Computed values

r²SCAN gives BiLiS<sub>2</sub> in Fd-3m a V/N of 22 Å^3/atom. r²SCAN predicts that Fe<sub>8</sub>CrTa<sub>7</sub>Sb<sub>8</sub> in F-43m has a V/N of 17 Å^3/atom. r2SCANh gives Sc2WO6 in P2/c a heat of formation of -3.2 eV atom⁻¹. r²SCAN gives a (110) slab of HgAs<sub>2</sub> in P4<sub>3</sub>2<sub>1</sub>2 (remark: may be polar) a surface energy of 0.5 J m-2. r²SCAN gives DyAl2C2 in P-3m1, no. 164 a heat of formation of -0.4 eV atom⁻¹. r²SCAN predicts that MoZr<sub>3</sub>C<sub>4</sub> in R-3m has a crystallographic density D<sub>x</sub> of 7.06 g/cc, a ΔE vs. competing phases of 63 meV/atom, an atomization energy per atom of 7.38 eV atom⁻¹ and a D(E<sub>F</sub>) of 0.26 per eV per atom. r²SCAN gives AlBe<sub>16</sub>Pd<sub>4</sub>Li<sub>3</sub> in R3m a ΔE vs. competing phases of 41 meV/atom and an atomization energy per atom of 3.86 eV atom⁻¹. r2SCAN+rVV10 predicts that chalcopyrite lithium indium telluride in I-42d has a crystallographic density D<sub>x</sub> of 4.79 g/cc, a ΔE vs. competing phases of -31 meV/atom and an atomization energy per atom of 3.07 eV atom⁻¹. As measured, LiInTe2 (I-42d) has a density of 4.87 g/cm³ (tetragonal). HSE predicts that Al<sub>4</sub>Mg<sub>3</sub>C<sub>4</sub>S in P6<sub>3</sub>/mmc has a calculated min. direct gap of 2.61 eV. r2SCAN+rVV10 predicts that MgSb<sub>3</sub>Te<sub>2</sub> in P-3m1 has a V/N of 29 Å^3/atom. r²SCAN predicts that Al<sub>4</sub>Ga<sub>2</sub>Ag<sub>3</sub> in P-3m1 has a magnetization M of 0.0 μB per atom. r²SCAN predicts that Sc<sub>3</sub>O<sub>2</sub>S<sub>2</sub> in R-3m has a crystallographic density D<sub>x</sub> of 3.69 g/cc, a ΔE vs. competing phases of 32 meV/atom, an atomization energy per atom of 6.33 eV atom⁻¹ and a D(E<sub>F</sub>) of 0.42 per eV per atom. B3LYP predicts that CaGe3Se4 in P1 has a V/N of 28 Å^3/atom. r²SCAN predicts that Ni<sub>5</sub>Fe in Cmmm has a V/N of 11 Å^3/atom. r2SCAN+rVV10 predicts that Mg<sub>3</sub>Sb<sub>2</sub> (magnesium antimonide) in P2<sub>1</sub>3 has an incompressibility of 43 GPa. When Mg3Sb2 (trigonal CaAl2Si2-type, P-3m1) is measured, the bulk modulus is 38 GPa (300 K, equation of state fit to powder XRD). r²SCAN gives VO (vanadium monoxide) in Pmmn an E(lowest collinear) − E(noncollinear) of 0.0 meV per magnetic atom, a non-collinear energy gain ΔE at fixed cell and atomic positions of 0.0 meV per magnetic atom, a noncoplanar energy gain ΔE vs. the lowest collinear or coplanar spin arrangement of 0.0 meV per magnetic atom, an energy gain of the lowest magnetic state found (collinear or noncollinear) over the trial's own order of 0.0 meV per magnetic atom, a net moment per magnetic atom from an unconstrained noncollinear calculation of 0.00 Bohr magnetons and a μ₀M (noncollinearity allowed) of 0.00 T. r²SCAN gives Aurivillius-phase W<sub>2</sub>Bi<sub>2</sub>O<sub>9</sub> in Pbcn a crystallographic density D<sub>x</sub> of 8.73 g/cc, a ΔE vs. competing phases of -4 meV/atom and an atomization energy per atom of 5.54 eV atom⁻¹. Boltzmann equation in r2SCAN+U, with O's mass set to 48 predicts that 3R-silver cobalt oxide (temperature: 300, grain: 50, mass of: O, mass: 48.0) has a Tr(κ<sub>ph</sub>)/3 at T = 300 K from the phonon Boltzmann equation at the r2SCAN+U level, with one atomic species assigned a different mass of 50.08 W/mK, a phonon thermal conductivity κ<sub>ph</sub> in the best heat-conducting direction at 300 K with the mass of one atomic species altered (Boltzmann transport, r2SCAN with a Hubbard U correction) of 60.15 W/mK, a r2SCAN+U BTE phonon thermal conductivity κ<sub>ph</sub> in the direction of poorest heat conduction at 300 K, with one element's atomic mass changed of 29.93 W/mK, a κ<sub>L</sub>,max/κ<sub>L</sub>,min at 300 K with the mass of one element modified (r²SCAN+U, BTE) of 2.01, an average isotopically pure lattice thermal conductivity at 300 K (BTE, r2SCAN+U, atomic mass of one element modified) of 50.66 W/mK and a mean phonon Γ/ω at 300 K (r2SCAN+U BTE, atomic mass of one species altered) of 0.48 %. HSE predicts that Bi<sub>2</sub>SbAsO<sub>8</sub> in P-1 has a calculated min. direct gap of 4.29 eV. PBE0 predicts that HfO<sub>2</sub> (hafnium dioxide) in Pnma has a calculated min. direct gap of 7.04 eV and a crystallographic density D<sub>x</sub> of 8.21 g/cc. Experimentally, HfO2 (monoclinic, P21/c) has a smallest direct gap of 5.61 eV (powder, 300 K, diffuse reflectance). Experimentally, HfO2 (phase not stated) has a density of 10.2 g/cm³. GGA-PBEsol gives MgNbCoB6 in Pmma a magnetization M of 0.0 μB per atom. HSE gives Ta<sub>3</sub>HfCu<sub>3</sub>O<sub>11</sub> in C2/c (temperature: 300) an orientation-averaged phonon thermal conductivity at 300 K excluding phonon-isotope scattering (BTE with the HSE06 hybrid functional) of 2.87 W/mK, a proportion of heat-carrying phonon scattering due to 4-phonon interactions at 300 K (Peierls-Boltzmann equation, HSE06 hybrid functional) of 12.1 % and a phonon MFP at 50% of cumulative κ<sub>L</sub> at 300 K from the HSE06 Boltzmann transport equation of 14.2 nm. r²SCAN gives a (101) slab of Al<sub>2</sub>Zn<sub>2</sub>Y<sub>3</sub>Ge<sub>4</sub>As in P2/m a surface energy of 0.7 J m-2. r²SCAN predicts that Zn<sub>13</sub>K in Fm-3c (spin-orbit: if heavy) has a r2SCAN square-wire resistivity ρ (w = 8 nm, T = 300 K, any SOC correction included) of 52.5 uOhm cm.